| Formula | Space group | Case | Functional | Remark | Result | observed |
|---|---|---|---|---|---|---|
| layered perovskite Sr₂RuO₄ | #139 | - | optB86b-vdW | - | atomic volume 13.6 A^3/atom | volume = 13.56 Å³/atom (diffraction) |
| La3S4 | I-43d | - | r²SCAN+rVV10 | - | isotropic shear modulus 31.2 GPa; orientation-averaged Young's modulus 83.2 GPa; polycrystalline Poisson's ratio ν 0.334; elastic stiffness constant C11 124 GPa; elastic stiffness constant C12 63.4 GPa; elastic stiffness constant C13 63.4 GPa | - |
| diamond-cubic Ge | #227 | - | BEEF-vdW | without LO-TO splitting | maximum zone-center phonon frequency (no LO-TO splitting) 270 1/cm | highest zone-centre phonon = 300.7 cm⁻¹ (diamond, single crystal, 298 K, Raman scattering) |
| fluorite ThO₂ | - | - | r²SCAN+rVV10 | - | atomic volume 14.5 A^3/atom | volume = 14.57 Å³/atom (diffraction) |
| chalcopyrite CdSiP₂ | - | - | vdW-DF3-opt2 | - | unit-cell edge length a 5.681 Å; unit-cell parameter c 10.533 Å | a = 5.68, c = 10.44 Å |
| monoclinic TlGaSe₂ | #15 | - | PBE0 | - | calculated E_gap 2.76 eV | band gap = 1.93 eV (indirect) |
| andradite garnet Ca₃Fe₂Si₃O₁₂ | - | - | PBE | in its own antiferromagnetic order | magnetic moment 0.00 μ_B/atom | - |
| zinc-blende MgS | - | - | r²SCAN-L | - | unit-cell edge length a 5.625 Å | a = 5.62 Å (zincblende) |
| CaAl4O7 | C2/c | - | vdW-DF-cx | - | E_form -3.14 eV/atom | formation enthalpy = -950.7 kcal/mol (298 K) |
| Cu2ZnSnS4 | I-4 | on the r2SCAN structure | HSE06 | - | calculated E_gap 1.30 eV | - |
| orthorhombic Ag₂SO₄ | #70 | - | PBE+D3 | - | unit-cell edge length a 5.575 Å; b 11.142 Å; unit-cell parameter c 12.533 Å | a = 5.82 Å (oF56, on the paper's own axes) |
| inverse spinel Fe₂TiO₄ | #74 | - | HSE06 | - | calculated E_gap 1.30 eV | Fe2TiO4 (Fd-3m): band gap = 2.12 eV |
| Pt1 S1 | #131 | - | r2SCAN | - | unit-cell edge length a 3.503 Å; unit-cell parameter c 6.121 Å | a = 3.47, c = 6.109 Å (tetragonal) |
| Ca2Ta2O7 | C2 | on the r2SCAN+D4 structure | r2SCAN | - | clamped-ion dielectric permittivity ε(∞) 4.30 | - |
| B8 Na2 O13 | #14 | - | rev-vdW-DF2 | - | unit-cell edge length a 8.371 Å; b 17.806 Å; unit-cell parameter c 6.516 Å; unit-cell angle β 97.70 deg | - |
| monazite-type SrCrO₄ | - | - | r²SCAN0 | - | atomic volume 14.1 A^3/atom | volume = 14.26 Å³/atom (diffraction) |
| Ni₃(BO₃)₂ kotoite | - | - | PBE+U | - | spin magnetic moment of Ni 1.73 μ_B | - |
| iseite (Mn₂Mo₃O₈) | - | - | revTPSS | - | atomic volume 11.4 A^3/atom | volume = 11.50 Å³/atom (diffraction) |
| K4Ge(P2S6)2 | C2/c | - | r²SCAN+D3 | - | calculated direct band gap 2.52 eV | - |
| Ti3GeC2 | P63/mmc | - | B3LYP | - | atomic volume 12.5 A^3/atom | - |
| CeNiC2 | Amm2 | - | RPBE | - | isotropic shear modulus 68.6 GPa; orientation-averaged Young's modulus 174 GPa; polycrystalline Poisson's ratio ν 0.269; elastic stiffness constant C11 169 GPa; elastic stiffness constant C12 55.5 GPa; elastic stiffness constant C13 75.9 GPa | - |
| CeVO4 | I41/amd | - | PBE0 | - | unit-cell edge length a 7.399 Å; unit-cell parameter c 6.476 Å | a = 7.399, c = 6.482 Å (zircon, powder XRD) |
| hexagonal TiB₂ | - | - | vdW-DF2 | - | isotropic shear modulus 229 GPa; orientation-averaged Young's modulus 517 GPa; polycrystalline Poisson's ratio ν 0.128; elastic stiffness constant C11 598 GPa; elastic stiffness constant C12 67.6 GPa; elastic stiffness constant C13 95.4 GPa | shear modulus = 230 GPa (300 K), Young's modulus = 540 GPa (ceramic, density 4.5 g/cm3), Poisson's ratio = 0.1144 (ceramic, hot pressed, 98.9% TiB2, 1% void fraction), C11 = 690 GPa (hexagonal, single crystal, 298 K), C12 = 48 GPa (single crystal, dynamic resonance), C13 = 95.25 GPa (single crystal, 300 K) |
| fluorite-type AuIn₂ | - | - | BEEF-vdW | - | elastic stiffness constant C33 59.3 GPa; elastic stiffness constant C44 15.1 GPa; elastic stiffness constant C66 15.1 GPa | - |
| cubic Co₃O₄ | - | - | r²SCAN+D3 | D3 may have made this false | spin magnetic moment of Co 2.33 μ_B | ordered moment = 3.26 μB (spinel, powder, for Co, 4.2 K, neutron diffraction) |
| orthorhombic YF₃ | - | - | r2SCAN | - | unit-cell edge length a 6.373 Å; b 6.860 Å; unit-cell parameter c 4.377 Å | a = 6.354, b = 6.854, c = 4.395 Å (diffraction, on the paper's own axes) |
| Cs₃Bi₂Br₉ perovskite | - | - | vdW-DF3-opt2 | - | unit-cell edge length a 7.879 Å; unit-cell parameter c 9.791 Å | a = 7.972, c = 9.867 Å (X-ray diffraction) |
| Ba1 Cu1 Ho2 O5 | #62 | - | LDA | of the electrons alone, at long wavelengths | refraction index 2.96; n_max − n_min 1.02 | - |
| cubic SiP₂O₇ | #205 | - | HSE06+D3 | the highest of several | LO(Γ) frequency 1378 1/cm | - |
| orthorhombic perovskite SmFeO₃ | - | - | rVV10 | - | unit-cell edge length a 5.732 Å; b 7.739 Å; unit-cell parameter c 5.416 Å | a = 5.402, b = 5.591, c = 7.711 Å (orthorhombic perovskite, 300 K, Pbnm setting, powder XRD, on the paper's own axes) |
| skutterudite CeFe₄P₁₂ | - | - | B3LYP | - | magnetic moment 0.00 μ_B/atom | - |
| perovskite KMgF₃ | #221 | - | r²SCAN0 | - | calculated direct band gap 11.42 eV | - |